According to DFT-PBE, AlTaO4 [I41md] has an average volume per atom of 10.6 Å³/atom. In the lab, AlTaO4 (C2/m) shows a volume of 11.73 Å³/atom (diffraction).
At the MACE-MPA-0 (machine-learned potential) level, Hg3S2Se [P3m1] shows a bulk modulus B of 45 GPa.
At the MACE-MPA-0 (machine-learned potential) level, LiNi2InF8 [I422] shows an average volume per atom of 11.4 Å³/atom.
At the CHGNet 0.3.0 (machine-learned potential) level, RuWO5 [Amm2] (+0.75% isotropic strain within the (010) plane) shows an E_strained − E_unstrained of 1.502 meV atom⁻¹ and a ⟨σ∥⟩ (tension positive) of 2.253 GPa.
According to optB88-vdW, GeSi2N4 [P21/m] has an average volume per atom of 11.3 Å³/atom.
According to DFT-r2SCAN, CdSc2Te4 [I-4] (-4.5% strain applied along the [001] axis) has an average electron effective mass of 0.58 mₑ.
At the DFT-PBEsol level, CoNi3Si8 [P4/mmm] shows a mean density of states in a window of roughly ±0.4 eV centred on EF of 0.214 states/eV per atom.
At the PBE+D3(BJ) level, GaSbSe3 [Pnma] shows an average volume per atom of 26.6 Å³/atom.
According to DFT-PBEsol, HfZrTi2O8 [C222] has a longest Zr bond length in the first coordination shell of 2.160 Å.
According to LDA (VWN), HfZrTiN3 [P3m1] has a mean density of states in a window of roughly ±0.2 eV centred on EF of 0.350 states/eV per atom.
At the DFT-PBEsol level, Cr4N [P-43m] shows a mean density of states in a window of roughly ±0.2 eV centred on EF of 1.552 states/eV per atom.
According to DFT-PBE, MoMn4Fe18B6 [F-43m] has an E_form of -0.18 eV atom⁻¹.